Ba6Zn5Ga5Si2 (space group P-6m2) by r²SCAN -> calculated density 5.13 g cm⁻³, energy above the lowest-energy combination of other phases 49 meV/atom, E_coh 2.81 eV atom⁻¹, D(EF) 0.65 per eV per atom
Bi₂O₂S (bismuth oxysulfide) (space group Pnnm) by rev-vdW-DF2 -> magnetization M 0.00 μB per atom
AuLi₂F₅ (space group I4/m) by r²SCAN -> V/N 13.6 Å3/atom
SnTl₄Te₃ (space group I4/mcm) by GGA-PBE -> calculated density 8.20 g cm⁻³, energy above the lowest-energy combination of other phases 6 meV/atom, E_coh 2.60 eV atom⁻¹, D(EF) 0.00 per eV per atom [lab value: density = 8.6 g/cm³ (tetragonal, directly measured)]
Li2MnO3 (space group Cmc21) by r2SCAN+U -> heat of formation -2.17 eV atom⁻¹ [lab value: Li2MnO3 (C2/m): formation enthalpy = -1230 kJ/mol (powder, quoted experimental value)]
iridarsenite (iridium diarsenide) (space group P2₁/c) by HSE -> calculated E_gap 1.35 eV [lab value: optical gap = 1.0 eV (arsenopyrite type, powder, 298 K, approximate value, diffuse reflectance)]
NaAlSiS4 (space group I-4) by a fit to the RPA's screening (on r2SCAN's bands) -> range-separation parameter of the model dielectric function 1.19 Å⁻¹
Ga₃PSe₃ (space group Cmc2₁) by r²SCAN -> calculated minimum direct band gap 1.44 eV
Co9Cl (space group I4/mmm) by GGA-PBE -> calculated density 7.20 g cm⁻³, energy above the lowest-energy combination of other phases 71 meV/atom, E_coh 4.68 eV atom⁻¹, D(EF) 1.10 per eV per atom
GdAgCs₂Br₆ (space group Fm3̄m) by GGA-PBEsol -> calculated minimum direct band gap 1.67 eV
NiTa₄ (space group I4/m) by GGA-PBE -> heat of formation -0.01 eV atom⁻¹
BaThO3 (space group Cmcm) by HSE -> calculated minimum direct band gap 4.92 eV